First-principles data

When CuPtZr4 (space group #97) (under biaxial strain of -2% in the (100) plane) is calculated with EAM (force field), the volume is 19.5 Å³/atom. When Pb5Sn3O8 (space group #107) is calculated with SevenNet-l3i5 (machine-learned potential), the elastic constant C44 is 10.17 GPa and the Poisson's ratio (Hill average) is 0.284. When MgTaRu2 (space group Fm-3m) is calculated with LDA, the reflectance at 589 nm is 52.33 %, the refractive index at 589 nm is 3.972, the extinction coefficient at 589 nm is 2.934, the refractive index at 193 nm is 1.047 and the extinction coefficient at 193 nm is 2.617. We ran PBEsol on InFe6Ge (space group #123) and found that its lattice constant a is 3.692 Å, its lattice constant c is 7.252 Å, its density is 8.777 g/cm³, its mean distance to the nearest neighbour is 2.545 Å, its shortest distance from Fe to its first shell of neighbours is 2.523 Å and its longest distance from Fe to its first shell of neighbours is 2.654 Å. When Sn3WSe8 (space group R-3m) is calculated with rMS-RPBEl (remark: doubtful: the average over energy may be far from the value at the Fermi level itself, and can even change the other way), the density of states within about 0.4 eV of the Fermi level is 0.454 states/eV per atom. We ran r2SCAN on Ga4CoMn3 (space group #123) (remark: doubtful) and found that its theoretical band gap is 0.00 eV. We ran SOGGA11 on Pb2Zn2SSe3 (space group #156) and found that its hole mass (harmonic mean over directions) is 0.980 m_e. We ran HSE06@PBE on MgPbS2 (space group #156) (4 GPa) and found that its theoretical band gap is 1.60 eV. When NpN (neptunium nitride) (space group #225) is calculated with PBEsol (remark: doubtful), the largest spin moment on one atom is 2.377 μB. In the lab, NpN (Fm-3m) shows an ordered moment of 1.4 μB (polycrystal, for Np). When MgNiGaO4 (space group Imma) is calculated with BEEF-vdW, the density of states within about 0.4 eV of the Fermi level is 0.192 states/eV per atom, the spin polarisation near the Fermi level is 80.37 % and the largest spin moment on one atom is 0.769 μB. We ran DSH on Cu3LiNa2C6 (space group #155) and found that its onset of strong absorption (10 per μm) is 4.680 eV, its reflectance at 589 nm is 8.886 %, its refractive index at 589 nm is 1.849, its extinction coefficient at 589 nm is 0.000, its refractive index at 193 nm is 1.829 and its extinction coefficient at 193 nm is 0.799. We ran rVV10 on zeta-Ta4C3 (space group #166) and found that its density of states within about 0.2 eV of the Fermi level is 0.233 states/eV per atom.